Simulation summary

[PBEsol] Ga5InN6 (Pmm2): volume = 12.0 Å³ per atom
[rev-vdW-DF2] Zr3S2Se2Te2 (P3m1, trigonal), P3m1 site ordering, fraction of unlike pairs = 17%: density of states within about 0.4 eV of the Fermi level = 0.302 states/eV per atom, energy relative to the P3m1 order with 33% unlike pairs = 3.812 meV/atom
[r²SCAN+D3(BJ)] Cu2CrCl6 (R3) (remark: doubtful): spin polarisation near the Fermi level = -73.98 %
[r2SCAN] Hg2Pt2Ga (Immm): energy of formation = -0.23 eV per atom
[r2SCAN] Au3Cd (I4/mmm), -1% uniaxial strain along [110]: volume = 18.1 Å³ per atom [experiment: unstrained Au3Cd (P4/mmm): volume 17.46 Å³/atom (diffraction)]
[PBEsol] MgTiPt6 (P4/mmm, tetragonal): energy of formation = -0.79 eV per atom
[v2-sregTM] Hf2NbS5Te (Cm): density of states within about 0.2 eV of the Fermi level = 0.397 states/eV per atom
[PBEsol] Ba2Mg3Sb2O2 (I4/mmm, tetragonal): density = 5.166 g/cm³, mean distance to the nearest neighbour = 2.601 Å, lattice constant a = 4.380 Å, lattice constant c = 20.89 Å, mean distance from the Mg site to its first shell of neighbours = 2.810 Å
[PET-OMat-S (machine-learned potential)] Cd3HgS2Se2 (R3m, rhombohedral), (11-20) in-plane biaxial strain of +1.6%: energy relative to the unstrained cell = 3.482 meV/atom, mean in-plane stress, positive in tension = 1.227 GPa
[AM05] A15 Mo3Pt, external pressure of 10 GPa: volume = 14.7 Å³ per atom [experiment: Mo3Pt (Pm-3n) at ambient pressure: volume 15.50 Å³/atom (diffraction)]
[HSE06] Fe6GaGe2 (P-62m, hexagonal) (remark: doubtful): volume = 13.5 Å³ per atom
[HISS] InNi8CuSn2 (P3m1): density of states within about 0.4 eV of the Fermi level = 0.385 states/eV per atom
[PET-OMat-S (machine-learned potential)] Cr4AgZnSe8 (F-43m, cubic): shear modulus (Hill average) = 25.28 GPa, Young's modulus (Hill average) = 67.55 GPa, elastic constant C11 = 97.57 GPa, elastic constant C12 = 54.33 GPa, elastic constant C44 = 28.06 GPa, Poisson's ratio (Hill average) = 0.336
[SevenNet-0 (machine-learned potential)] In3S4 (Fd-3m), +2% biaxial strain in the (001) plane, other dimensions held: energy relative to the unstrained cell = 6.884 meV/atom, mean in-plane stress, positive in tension = 2.105 GPa
[MACE-MPA-0 (machine-learned potential)] RbLuTe2 (P6_3/mmc, hexagonal) (remark: without LO-TO splitting): top optical phonon = 138 cm⁻¹
[HLE17] SiCl3 (R-3, rhombohedral): mean electron mass = 2.21 electron masses